First-principles data

With PBE0, we obtain for B2 AgLa a cell parameter a of 3.839 Å. Experiment gives it a = 3.79 Å (CsCl type). Calculations on Cd12Ge17B8O58 [P-4] with revTPSS yield a formation energy from the elements of -1.71 eV atom⁻¹. Calculations on rock-salt neodymium nitride with HSE06+D3 yield a formation energy from the elements of -1.59 eV atom⁻¹. In experiments on NdN (Fm-3m), the formation enthalpy is -327 kJ/mol (rock salt). Calculations on scheelite-type calcium molybdate [I41/a] with B3LYP (remark: without LO-TO splitting) yield a highest phonon wavenumber at q = 0 (without LO–TO splitting) of 903 cm-1. Experimentally, it has a highest zone-centre phonon of 877 cm⁻¹ (Raman spectroscopy). Calculations on T′-phase neodymium cuprate with BEEF-vdW yield a cell parameter a of 4.001 Å and a unit-cell parameter c of 12.372 Å. Experimentally, it has a = 3.944, c = 12.169 Å (tetragonal T' structure, single crystal, neutron diffraction). Calculations on α-Sn2Pd with MACE-MPA-0 (a learned potential that was trained on PBE), at its own relaxed structure and not DFT's yield a formation energy from the elements of -0.40 eV atom⁻¹. In the lab, Sn2Pd (I41/acd) shows a formation enthalpy of -150 kJ/mol, or -0.518 eV per atom (at 300 K, by direct drop calorimetry). With BEEF-vdW, we obtain for rock-salt hafnium nitride a longitudinal acoustic velocity (vL) of 5.88 km s⁻¹, a transverse elastic wave velocity of 3.33 km s⁻¹ and a θD of 478 K. In experiments on HfN (Fm-3m), the Debye temperature is 421 K (B1, calorimetric, computed per mole of metal atoms, not per mole of all atoms, low-temperature specific heat). Calculations on wurtzite cadmium sulphide with PET-OMATPES (a learned potential that was trained on r²SCAN), at its own relaxed structure and not DFT's yield a formation energy from the elements of -0.79 eV atom⁻¹. In experiments on it, the formation enthalpy is -37.6 kcal/mol (298 K). Calculations on cubic barium zirconate [Pm-3m] with r²SCAN yield a V/N of 14.9 A^3/atom. Measurements on it find a volume of 14.73 Å³/atom (diffraction). Calculations on In3AgK2Se6 [C2/c] with LDA yield a cell parameter a of 11.481 Å, a b-axis lattice constant of 11.480 Å, a unit-cell parameter c of 20.857 Å and a β angle of 98.20 °. With r²SCAN, we obtain for FeSi-type AlPt a formation energy from the elements of -1.12 eV atom⁻¹. In experiments on it, the formation enthalpy is -199.9 kJ/mol (quoted from the de Boer and Pretorius compilations). Calculations on Be3Al2Si6O18 [P6/mcc] with GGA-PBE yield a formation energy from the elements of -2.81 eV atom⁻¹. In the lab, it shows a formation enthalpy of -9007 kJ/mol (beryl, 298 K). With HSE06+D3, we obtain for C14 Laves phase Fe2Nb [P63/mmc] a site-resolved spin magnetic moment of Nb of 0.51 Bohr magnetons and a site-resolved spin magnetic moment of Fe of 3.02 Bohr magnetons. With r²SCAN+D4, we obtain for α-cobalt iodide a site-resolved spin magnetic moment of Co of 2.50 Bohr magnetons. Calculations on LiZnN [F-43m] with GGA-PBE yield a cell parameter a of 4.920 Å. In experiments on it, a = 4.877 Å (fluorite type). Calculations on ZrCuCsS3 [Cmcm] with r²SCAN yield a formation energy from the elements of -1.50 eV atom⁻¹. With QSGW with the vertex, we obtain for AsI3 [R-3] (on the r2SCAN+rVV10 structure) a calculated bandgap energy of 3.16 eV. Measurements on it find a band gap of 2.54 eV (single crystal, linear extrapolation to 0 K). Calculations on RhHo [Pm-3m] with vdW-DF2 (remark: 4f moments left out) yield a net spin moment of 0.00 μB/atom. Calculations on α-tin [Fd-3m] with revPBE yield a V/N of 37.8 A^3/atom. Experimentally, it has a volume of 34.19 Å³/atom (diffraction). Calculations on type-I clathrate K4Si23 with LAK yield a cell parameter a of 10.307 Å. As measured, it has a = 10.3 Å (single crystal). With revPBE+D3, we obtain for V2CAs [P63/mmc] a net spin moment of 0.00 μB/atom. With r²SCAN0, we obtain for Pb2V3O18Se5 [Pnma] (geometry: r2SCAN+U) a calculated bandgap energy of 5.10 eV. Experimentally, Pb2V3O18Se5 (orthorhombic) has a band gap of 3.14 eV. With AM05, we obtain for chalcopyrite silver thiogallate a V/N of 21.1 A^3/atom. Experimentally, it has a volume of 21.30 Å³/atom (diffraction). With HSE, we obtain for β-HfB2O5 a bulk modulus B0 of 240 GPa. In the lab, HfB2O5 (P21/c) shows a bulk modulus of 223 GPa (single crystal, synchrotron single-crystal X-ray diffraction in a diamond anvil cell).